{"compound": "In4TeSeS2", "space_group": "#8", "method": "vdW-DF-cx", "volume [Å³ per atom]": 29.9}
{"compound": "Ta3Ga2", "space_group": "P4/mbm", "system": "Si substituting for Ga, 25% Si", "method": "PBE", "density of states within about 0.4 eV of the Fermi level [states/eV per atom]": 0.322}
{"compound": "CuAgBr2", "space_group": "R3m", "system": "(11-20) surface, 4.1 Å film", "method": "PBEsol", "calculated band gap [eV]": 1.37}
{"compound": "gadolinium(III) nitride (GdN)", "space_group": "#225", "experiment": "GdN (Fm-3m): ordered moment = 7 μB (film, 79.4 nm, for Gd, SQUID saturation magnetisation)", "method": "PBE", "largest spin moment on one atom [μB]": 6.804}
{"compound": "Ru3Pt", "space_group": "Pm-3m", "system": "neutral Pt vacancy, 32-atom cell, Pt-rich", "method": "PET-OMAD-S (machine-learned potential)", "formation energy [eV]": 3.39}
{"compound": "Ta2HfC3", "space_group": "#139", "method": "PBEsol", "density of states within about 0.2 eV of the Fermi level [states/eV per atom]": 0.286}
{"compound": "Sn2GeSiO8", "space_group": "Cmm2", "system": "neutral Sn vacancy (site 1 of 2), 24-atom cell, from the pure elements", "method": "MACE-MPA-0 (machine-learned potential)", "formation energy [eV]": 10.41}
{"compound": "β-disilver telluride (010) surface", "space_group": "#14", "system": "4.4 Å film", "method": "PET-MAD-S 1.6 (machine-learned potential)", "surface energy [J/m²]": 0.28}
{"compound": "pyrite copper disulphide (001) surface", "system": "11.4 Å film", "method": "PBE+D3", "work function [eV]": 5.05}
{"compound": "Sc2YN3", "space_group": "#12", "system": "S substitutional on N (S_N) (site 2 of 2), 1 in 15", "method": "r2SCAN", "remark": "doubtful: it includes the strain energy of another functional's geometry", "substitution energy [eV]": 0.59}
{"compound": "elemental phosphorus (P)", "system": "atomically thin sheet", "method": "revTPSS", "ionization energy [eV]": 6.27}
{"compound": "CdZn3Te4", "space_group": "#215", "method": "PBEsol+D3(BJ)", "volume [Å³ per atom]": 29.1}
{"compound": "Sn5Ge4Si", "space_group": "#8", "system": "In substitutional on Sn (In_Sn) (site 3 of 5), 1 in 15", "method": "SevenNet-0 (machine-learned potential)", "substitution energy [eV]": 0.14}
{"compound": "carborundum (SiC)", "space_group": "#187", "system": "atomically thin sheet, 1 layer", "experiment": "bulk SiC (cubic, F-43m): smallest direct gap = 6.0 eV (300 K)", "method": "rev-vdW-DF2", "calculated smallest direct gap [eV]": 2.524}
{"compound": "Zr4HfO10", "space_group": "#87", "method": "HSE03", "calculated widest gap near the Fermi level [eV]": 4.732, "calculated gap between filled and empty levels [eV]": 4.732}
{"compound": "Zr2ScC3 (001) surface", "space_group": "#139", "system": "20.8 Å film", "method": "PBEsol", "remark": "doubtful: it includes the strain energy of another functional's geometry", "surface energy [J/m²]": 1.87}
{"compound": "stishovite (silicon(IV) oxide)", "system": "(100) surface, 12.7 Å film", "experiment": "bulk SiO2 (P42/mnm): optical gap = 8.75 eV (single crystal, 290 K, optical absorption threshold)", "method": "HSE06@PBE", "calculated band gap [eV]": 6.52}
{"compound": "Hg3Li (0001) surface", "space_group": "#194", "system": "7.2 Å film", "experiment": "bulk Hg3Li (DO_19, P63/mmc): band gap = 0 eV (a metal, no gap)", "method": "r2SCAN", "calculated band gap [eV]": 0.00}
{"compound": "Pd4Pt2GeSi2", "space_group": "#38", "method": "SevenNet-l3i5 (machine-learned potential)", "lowest optical phonon at the zone centre (negative if imaginary) [cm⁻¹]": 47.56}
{"compound": "BSbO4", "space_group": "#82", "system": "neutral B vacancy (V_B), 24-atom cell, from the pure elements", "method": "LDA", "remark": "doubtful: it includes the strain energy of another functional's geometry", "formation energy [eV]": 11.31}
{"compound": "aluminium trichloride (AlCl3)", "space_group": "#12", "system": "atomically thin sheet, 4 layers", "method": "LDA", "ionization energy [eV]": 7.59}
{"compound": "FeAuTe2 (10-10) surface", "space_group": "#164", "system": "3.6 Å film", "method": "PBEsol", "remark": "doubtful", "mean distance to the nearest neighbour [Å]": 2.610, "distance between the film's outermost nuclei [Å]": 2.096, "shortest distance between two atoms [Å]": 2.568}
{"compound": "high-temperature tetragonal niobyl phosphate", "system": "Si substitutional on P (Si_P), 1 in 4", "method": "PBEsol", "remark": "doubtful: the moment doesn't fit the electron count, so bands are partly filled on this k-mesh", "net spin moment of the cell [μB]": 0.680, "largest spin moment on one atom [μB]": 0.044}
{"compound": "ScBaO2I (100) surface", "space_group": "#63", "system": "6.0 Å film", "method": "PBEsol", "electron affinity [eV]": 3.80}